Computed values

rev-vdW-DF2 predicts that SbBAs2 (P3m1, no. 156) has an energy of formation of 0.37 eV per atom.
PBE predicts that BaCO3 (Pnma) has an energy of formation of -2.25 eV per atom. As measured, it has a formation enthalpy of -1216.3 kJ/mol, or -2.5212 eV/atom (witherite, 298 K).
PBE gives Ti2ZrHfS8 (Amm2, no. 38) an energy of formation of -1.13 eV per atom.
LDA gives CoScH2 (Pmmm, no. 47) (remark: doubtful: it includes the strain energy of another functional's geometry) an energy of formation of -0.38 eV per atom.
PBE gives Cu2Ni (Fm-3m, no. 225) an energy of formation of 0.44 eV per atom.
PW91 gives WNaK2F6 (Fm-3m, no. 225) (remark: doubtful: it includes the strain energy of another functional's geometry) an energy of formation of -2.53 eV per atom.
SevenNet-l3i5 (machine-learned potential) predicts that YNbO4 (P21) has an energy of formation of -2.99 eV per atom.
PBEsol gives Al5P2As3 (R3m) an energy of formation of -0.49 eV per atom.
PET-MAD-S 1.6 (machine-learned potential) gives Al3BN4 (P3m1, no. 156) an energy of formation of -1.33 eV per atom.
r²SCAN predicts that WCdCu2O4 (I4mm, no. 107) has an energy of formation of -0.94 eV per atom.
PBE predicts that CaTiO3 (R3m) has an energy of formation of -3.07 eV per atom. As measured, CaTiO3 (Pnma) has a formation enthalpy of -397.4 kcal/mol.
LDA gives In2Al2PAs3 (R3m) an energy of formation of -0.32 eV per atom.
MACE-MPA-0 (machine-learned potential) gives Co3Ru3WTa (P4mm, no. 99) an energy of formation of -0.09 eV per atom.
PBEsol gives Ga3PAs2 (P3m1) (P3m1 order with 33% unlike pairs) an energy of formation of -0.33 eV per atom.
r²SCAN predicts that In3Ni2 (P-3m1, no. 164) (remark: doubtful: it includes the strain energy of another functional's geometry) has an energy of formation of -0.22 eV per atom. Measurements on it find a formation enthalpy of -104 kJ/mol (at 298 K).
PBEsol predicts that PbCs2O3 (Cmcm, no. 63) has an energy of formation of -1.26 eV per atom.